Computed values

YMnB (P4/nmm, no. 129) by DFT-r2SCAN -> calculated density 5.11 g/cm^3, energy above the lowest-energy combination of other phases 50 meV/atom, cohesive energy 4.83 eV/atom, DOS at the Fermi level 0.53 per eV per atom
CaCuSn (P63/mmc) by r2SCAN, from the Fermi surface -> average plasma frequency 5.19 eV
Mn3O2F4 (P42/mnm, no. 136) by r2SCAN+U -> calculated density 4.25 g/cm^3, energy above the lowest-energy combination of other phases 30 meV/atom
Sc3TaN4 (P63/mmc, no. 194) by a learned potential, harmonic, on a structure that the potential relaxed and DFT didn't -> MLIP-predicted lowest ω_opt(Γ) (< 0 if imaginary) 67 1/cm, highest zone-centre mode wavenumber from an ML force field neglecting LO/TO splitting 695 1/cm, lowest cell-doubling zone-boundary phonon frequency (MLIP, imaginary modes shown as negative) 41 1/cm, MLIP minimum phonon frequency ω_min (negative if imaginary, otherwise 0) 0 1/cm, highest phonon frequency from a machine-learned interatomic potential 695 1/cm, average vibrational frequency calculated with a machine-learned force field 409 1/cm
monocalcium silicate (P21/c, no. 14) by DFT-r2SCAN -> modulus of elasticity in shear 48 GPa, elastic modulus (E) 124 GPa
AgCuHgSiS4 (Pc, no. 7), temperature: 300 by r2SCAN+rVV10 -> lattice thermal conductivity κ_L in the c direction at room temperature from the phonon BTE with the r2SCAN functional 0.62 W/m-K
GeSiO4 (C2221, no. 20), temperature: 300, grain: 20 by Boltzmann equation in r2SCAN -> average κ_L at room temperature (BTE, r2SCAN) 5.18 W/m-K, lattice thermal conductivity along the least conductive direction at room temperature (BTE, r2SCAN) 3.77 W/m-K, ratio of maximum to minimum directional lattice thermal conductivity at room temperature from the Boltzmann transport equation with the r2SCAN functional 1.89, average relative linewidth ⟨Γ/ω⟩ at room temperature from the r2SCAN phonon Boltzmann equation 2.70 %, Wigner coherence term as a fraction of the total lattice thermal conductivity at room temperature (r2SCAN, Boltzmann transport) 8.00 %, direction-averaged κ_L (r2SCAN, 300 K, 20 nm grains) 3.03 W/m-K
MnTi2S6 (P-3m1, no. 164) by DFT-HSE06 -> E_form -1.16 eV/atom
CuGa3Sb2Te2 (P-4m2) by HSEsol -> cell volume per atom 27.4 Å3/atom
Ti5O (C2/c, no. 15) by linear response in r2SCAN -> electron-phonon coupling constant λ 0.48
rhombohedral perovskite lanthanum aluminium oxide by DFT-r2SCAN -> calculated density 6.51 g/cm^3, energy above the lowest-energy combination of other phases -69 meV/atom, cohesive energy 6.83 eV/atom [experimental value: density 6.532 g/cm³ (perovskite, from unit-cell volume)]
SrCdZn2O4 (I-42m, no. 121) by DFT-r2SCAN -> cell volume per atom 14.8 Å3/atom
Nd2RhCu (P21/m, no. 11) by DFT-r2SCAN -> bulk resistivity at room temperature 36.6 μΩ cm
Mg4Pt2GaGe (P4/mmm, no. 123) by DFT-r2SCAN -> bulk modulus 95 GPa
RbAuS3 (C2/c, no. 15), (010)-oriented surface by r2SCAN+rVV10 -> γ_surf 0.19 J/m^2
Zn2AlO2N (Cmc21, no. 36) by a photodiode's simulation (drift-diffusion, with HSE06's gap and AMSET on r2SCAN's bands) (remark: for evenly absorbed light, since the calculation absorbs none) -> photodiode f_3dB 20.16 GHz, J_sat 5535.6 A/cm²
Si2TeSe (Pm, no. 6) by DFT-PBEsol -> bulk modulus 46 GPa
Mg2Pd7Hg3 (I4/mmm, no. 139) by DFT-r2SCAN -> Drude plasma frequency calculated with r2SCAN 4.16 eV, r2SCAN square-wire resistivity ρ (w = 8 nm, T = 300 K) 29.8 μΩ cm, phonon-limited resistivity at 77 K from the Ziman formula (r2SCAN) 2.01 μΩ cm, r2SCAN Drude scattering time τ at room temperature 26.9 fs, temperature coefficient of the phonon-limited resistivity at room temperature in r2SCAN 0.350 % per K, resistivity anisotropy ρ_max/ρ_min 1.09
Y3Rh2Si3 (Cmcm, no. 63) by DFT-r2SCAN -> magnetic moment 0.00 Bohr magnetons per atom
ErOsGa3 (Pm-3m, no. 221) by r2SCAN, from the optical spectrum -> Drude plasma frequency 3.62 eV
romarchite (tin(II) oxide) by r2SCAN+rVV10 -> bulk modulus 46 GPa [experimental value: bulk modulus 35 GPa]
Bi3GaO6 (Cmc21, no. 36) by r2SCANh (remark: without LO-TO splitting) -> top zone-centre optical mode 650 1/cm
MgZn2Se3 (Cmc21, no. 36), temperature: 300 by DFT-r2SCAN -> lattice thermal conductivity κ_L in the c direction at room temperature from the phonon BTE with the r2SCAN functional 12.73 W/m-K [experimental value: MgZn2Se3 (alloy, P63mc): thermal conductivity 2.287 W/(m K) (295 K, photopyroelectric calorimetry)]
AgZn2GaS4 (I-42m, no. 121) by DFT-HSE06 (remark: with a line 91% as strong at 271 cm⁻¹) -> dominant Raman peak position (HSE06, 150–450 cm⁻¹ window) 348 1/cm
Ca5Hg3 (I4/mcm, no. 140) by r2SCAN, from the Fermi surface -> average plasma frequency 2.84 eV
MnSb2O4 (P42/mbc), (210) surface by DFT-r2SCAN (remark: may be polar) -> γ_surf 0.42 J/m^2
TiRhSi (Pnma), (210) surface by DFT-r2SCAN -> γ_surf 2.14 J/m^2
ZrPd2P2 (P-3m1) by DFT-r2SCAN -> calculated density 7.34 g/cm^3, energy above the lowest-energy combination of other phases 25 meV/atom, cohesive energy 5.03 eV/atom, DOS at the Fermi level 0.65 per eV per atom
Hf3Ni3Sb4 (I-43d, no. 220) by r2SCAN's bands fitted to HSE06's (with spin-orbit coupling) -> E_CBM − E_VBM of the bands used (HSE06+SOC) 0.70 eV
LaFeSi (P4/nmm, no. 129) by r2SCAN+rVV10 -> bulk modulus 66 GPa
BaNi4O8 (R-3m, no. 166) by r2SCAN+U with the gap of HSE06, with independent particles -> extinction coefficient κ of the film at a wavelength of 193 nm 1.05, film n at 193 nm 1.33
Y5Te7 (C2/m) by r2SCAN+rVV10 -> modulus of elasticity in shear 27 GPa, elastic modulus (E) 69 GPa